DD-r2SCANH with spin-orbit coupling run on BaZrTeO6 (P312, no. 149) finished: computed band gap = 5.89 eV
r²SCAN run on InGaTeO6 (P312) finished: density = 6.59 g/cm³, energy above competing phases = 16 meV/atom, cohesive energy = 4.34 eV/atom
GGA-PBEsol run on HfV2 (I41/amd, no. 141), compare: elements finished: volume in PBEsol = 15.71 Å³ per atom, formation energy in PBEsol = 0.034 eV per atom, largest moment on an atom in PBEsol = 0.00 μB; vs lab value: HfV2 (Fd-3m): volume = 16.54 Å³/atom (diffraction)
r²SCAN run on MgAu8 (001) (C2/m, no. 12) finished: work function = 5.18 eV
HSE06+D3 run on Cs2Ba2Mg3(CO3)6 (R-3, no. 148) finished: net magnetic moment = 0.00 μB/atom
r2SCAN run on Ge, doped with 10^20.11 cm⁻³ Ga, grown at 720 °C finished: log10 of the holes per cm³ = 20.11
r2SCAN+rVV10 run on NbO2F (P4/mmm) finished: formation energy = -2.96 eV/atom
r²SCAN run on OsAl (210) (Pm-3m, no. 221) finished: work function = 4.56 eV
r2SCAN+rVV10 run on Cs7BiTe (Amm2) finished: density = 3.65 g/cm³, energy above competing phases = 53 meV/atom, cohesive energy = 1.77 eV/atom, states at Fermi level = 0.35 per eV per atom
HSE06+D3 run on Tl2AgSeBr (Pnma, no. 62) finished: net magnetic moment = 0.00 μB/atom
GGA-PBE run on Au (Fm-3m) finished: formation energy = 0.00 eV/atom
r²SCAN run on lithium aluminate (LiAlO2) (Fd-3m, no. 227) finished: net magnetic moment = 0.00 μB/atom